DFT results

## A15 AlMo₃
PET-OMat-S (machine-learned potential) results
atomic volume: 15.3 A^3/atom

## ScZrF6 in Fm-3m
PBEsol results
ΔE_f: -3.65 eV atom⁻¹

## Ga₄HgSb₄Te in R3m, -2% uniaxial strain along [11-20]
PBEsol results
lowest optical phonon frequency at Γ (imaginary shown as negative): 20.19 1/cm

## Cu₂InMg₃ in P4/mmm, -0.75% biaxial strain in the (001) plane
r²SCAN results
remark: doubtful: the k-mesh, or the interpolation on it, may be too coarse
energy relative to the unstrained structure: 0.713 meV atom⁻¹
mean in-plane normal stress in the tension-positive convention: -0.983 GPa

## PoGa2S4 in I4/m
PBEsol results
lowest optical phonon frequency at Γ (imaginary shown as negative): 92.33 1/cm
mean high-frequency relative permittivity: 7.898
polarization-averaged long-wavelength refractive index: 2.810
Δn (n_e − n_o): -0.366

## CuPd₂V in I4̄m2
AM05 results
average DOS within approximately ±0.2 eV of the Fermi level: 0.827 states/eV per atom
mean Fermi speed: 2.677 10⁵ m/s
spin polarisation in the vicinity of the Fermi level: 48.21 %
largest local magnetic moment (spin contribution): 0.924 Bohr magnetons

## NbRu2 in Fd-3m
MACE-MPA-0 (machine-learned potential) results
VRH shear modulus G: 44.48 GPa
aggregate Young's modulus Y (VRH): 124.9 GPa
elastic tensor component C11: 256.5 GPa
elastic tensor component C12: 196.0 GPa
elastic tensor component C44: 57.58 GPa
VRH Poisson's ratio: 0.404

## SeTe₂Zn₃ in Immm
HSE06 results
lowest optical phonon frequency at Γ (imaginary shown as negative): -80.38 1/cm

## C₂TiW in P6̄
PBEsol results
ΔE_f: -0.01 eV atom⁻¹

## H₂Lu₂SeTe in P6̄m2, 1 + 1 superlattice
r²SCAN results
mean high-frequency relative permittivity: 9.147
polarization-averaged long-wavelength refractive index: 3.024

## Ru2RhAl3 in Cmmm
r2SCAN+rVV10 results
atomic volume: 13.2 A^3/atom

## HfN₂Zr in I4₁/amd
AM05 results
ΔE_f: -2.07 eV atom⁻¹

## CsF₆LiZn in P312, +3% shear strain between [11-20] and [1-100]
PET-OMat-S (machine-learned potential) results
energy relative to the unstrained structure: 0.503 meV atom⁻¹
shearing stress: 0.297 GPa

## PtPdSi in P4/nmm
PBEsol results
average DOS within approximately ±0.4 eV of the Fermi level: 0.187 states/eV per atom
highest zone-center phonon frequency of the computed cell: 469.0 1/cm

## Lu2NS in R3m, on the lattice of Sc2NS
LDA results
average DOS within approximately ±0.2 eV of the Fermi level: 0.357 states/eV per atom
mean Fermi speed: 4.543 10⁵ m/s

## N₂SeTeZr₄ in P6̄m2
WC results
remark: doubtful: it includes the strain energy of another functional's geometry
ΔE_f: -1.62 eV atom⁻¹

## chalcostibite CuS₂Sb, -0.8% biaxial strain in the (001) plane
WC results
atomic volume: 20.3 A^3/atom
experiment: unstrained CuS2Sb (Pnma): volume = 20.70 Å³/atom (diffraction)

## BaLi₂O₄Si in I4̄2m
LDA results
calculated minimum direct band gap: 4.692 eV

## BaCa₂Sb₂Sr in I4mm
HISS+SOC results
mixing energy relative to SrCaSb and BaCaSb in the I4/mmm structure: 4.686 meV atom⁻¹

## CuGaNiSr in R3m
r²SCAN results
atomic volume: 20.0 A^3/atom

## Lu₂S₂Te in P3̄m1
PBEsol results
hole conductivity effective mass (directional harmonic mean): 0.321 m0
VRH shear modulus G: 25.55 GPa
aggregate Young's modulus Y (VRH): 68.30 GPa
elastic tensor component C11: 96.24 GPa
elastic tensor component C12: 61.26 GPa

## CdCu₂GeS₂Se₂ in P1
PET-OMat-S (machine-learned potential) results
ΔE_f: -0.36 eV atom⁻¹

## ilmenite-type ZnTiO3 in R-3, +2.25% uniaxial strain along [0001]
rigid-ion Morse (force field) results
energy relative to the unstrained structure: 3.956 meV atom⁻¹
uniaxial stress (tension positive): 5.379 GPa

## CdMg₂S₄Zn in P4̄m2
HSE06 results
calculated minimum direct band gap: 3.414 eV

## GaLiPtZr in F4̄3m
SCAN+rVV10 results
calculated energy gap: 1.69 eV

## Sn7Ge4Si in P3m1
MACE-MPA-0 (machine-learned potential) results
ΔE_f: 0.08 eV atom⁻¹

## ClSbSr₄Te₂ in I4/mmm
PBEsol results
lowest optical phonon frequency at Γ (imaginary shown as negative): 37.36 1/cm

## Au₃Bi₂CsRb₂ in R3̄m
HSE06 results
calculated energy gap: 1.46 eV

## Ba2Ca2P2O in I4/mmm
PBEsol results
lowest optical phonon frequency at Γ (imaginary shown as negative): 71.21 1/cm
isotropic average of the lattice thermal conductivity tensor at room temperature: 3.883 W/mK
in-plane (⊥ c) lattice thermal conductivity at room temperature: 4.630 W/mK
phonon thermal conductivity along the c-axis at room temperature: 2.390 W/mK
direction-averaged lattice contribution to the thermal conductivity at room temperature with every element isotopically pure: 3.910 W/mK

## BeBi₄CdSn₂ in I4̄
HSE06 results
ΔE_f: 0.11 eV atom⁻¹

## Cu₂MnNi in I4/mmm, on the lattice of MnPtCu2
r²SCAN results
mean nearest-neighbour distance: 2.644 Å
average distance from the Ni site to its 12 nearest neighbors: 2.655 Å

## Rb₄SSe in R3̄m
HSE06 results
remark: doubtful: it includes the strain energy of another functional's geometry
ΔE_f: -1.12 eV atom⁻¹